{"formula": "Au2InBi2", "sg": "P63/mmc", "case": "at 4 GPa", "xc": "GGA-PBEsol", "average volume per atom [Å3/atom]": 24.5}
{"formula": "LiAg2Cl3", "sg": "Cmcm", "xc": "LDA", "average volume per atom [Å3/atom]": 18.4}
{"formula": "Cr2OSBr2", "sg": "Pmmn", "case": "at 1.5 GPa", "xc": "rVV10", "average volume per atom [Å3/atom]": 19.7}
{"formula": "Mn3Si2Te6", "sg": "P-31c", "xc": "PET-OMat-S (machine-learned potential)", "remark": "not the ground state", "average volume per atom [Å3/atom]": 28.2}
{"formula": "Ca4SnTe5", "sg": "I4/mmm", "case": "at 3 GPa", "xc": "GGA-PBEsol", "average volume per atom [Å3/atom]": 29.4}
{"formula": "stannite-type Cu2HgSiTe4", "case": "uniaxial [100] strain of +2%", "xc": "GGA-PBEsol", "average volume per atom [Å3/atom]": 27.5}
{"formula": "Ta2TiO6", "sg": "C2/m", "case": "67% unlike-species pairs, C2/m ordering", "xc": "r²SCAN", "average volume per atom [Å3/atom]": 11.6}
{"formula": "4H-SiC", "sg": "P63mc", "case": "initialized in the P63mc phase", "xc": "GGA-PBEsol", "average volume per atom [Å3/atom]": 10.3, "experiment": "SiC (R3m): volume = 10.36 Å³/atom (diffraction)"}